1. SiO2 in R-3c: DFT-HSE06 calculated band gap E_g 7.7 eV [experiment: SiO2 (phase not stated): band gap = 9.0 eV (300 K)]
2. PbNb2O6 in P-31c: G0W0 with spin-orbit coupling calculated band gap E_g 4.1 eV
3. Ti₆Ge₂N₉ in R3̄m: DFT-r2SCAN calculated band gap E_g 0.0 eV
4. ZrSnO4 in Pmn21: DFT-HSE06 calculated band gap E_g 3.8 eV
5. AlAgGeTe₄ in I4̄: HSE06+D3 calculated band gap E_g 0.9 eV
6. TiNb2SbTe6 in Fmm2: DFT-HSE06 calculated band gap E_g 0.9 eV
7. Al₂₀Li₄O₃₁ in P1: DFT-r2SCAN calculated band gap E_g 4.3 eV
8. WSeS in Pnnm: DFT-HSE06 calculated band gap E_g 1.5 eV [experiment: WSeS (P3m1): optical gap = 1.89 eV (film, 1 layer, 4 K, reflectance contrast and photoluminescence)]
9. Zn₅Te₄Se in P3m1: G0W0 with spin-orbit coupling calculated band gap E_g 1.5 eV
10. RhPTe in P2₁3: DFT-r2SCAN calculated band gap E_g 0.9 eV
11. In₂Te₅(I): an optimally tuned hybrid with spin-orbit coupling calculated band gap E_g 1.3 eV
12. AuCuDy₂Sr₂Te₃Se₃ in P2₁/m: r2SCAN+rVV10 (remark: 4f levels left out) calculated band gap E_g 0.9 eV
13. Bi₂₈Pb₁₁Sr₂₈K₄ in P23: r2SCAN+rVV10 calculated band gap E_g 0.2 eV
14. Mg₂Bi₄NaO₄F₉ in I4/mmm: DFT-HSE06 calculated band gap E_g 4.5 eV
15. Mo5SiAs2 in I4/mcm: DFT-r2SCAN calculated band gap E_g 0.0 eV
16. TaDyN₂ in P6₃/mmc: DFT-HSE06 (remark: 4f levels left out) calculated band gap E_g 0.0 eV
17. GeSiHI in P3m1: r2SCAN+rVV10 calculated band gap E_g 0.9 eV
18. CsTlNi2Cr3O12 in P213: r2SCAN+U calculated band gap E_g 2.8 eV
19. fluorite-type BaF₂: DFT-HSE06 calculated band gap E_g 8.8 eV [experiment: band gap = 10.5 eV]
20. Cd₂Mg₂Te₃Se in C2: r2SCAN+rVV10 calculated band gap E_g 2.0 eV
21. Cu₃Ni₅Mn₂Gd₂ in R3m: DFT-r2SCAN calculated band gap E_g 0.0 eV
22. In₅HgZrLu in P4/mmm: DFT-r2SCAN calculated band gap E_g 0.0 eV
23. CdLuF₅ in P2₁/c: PBE0 calculated band gap E_g 7.4 eV
24. Be₁₀Mn₄MgAs₁₀ in C2/m: DFT-r2SCAN calculated band gap E_g 0.3 eV